First-principles data

At the rev-vdW-DF2 level, As2Se3 in P-3m1 (+2.4% biaxial strain in the (0001) plane) shows an average volume per atom of 24.8 Å³ per atom. In experiments on unstrained As2Se3 (P21/c), the volume is 25.62 Å³/atom (diffraction).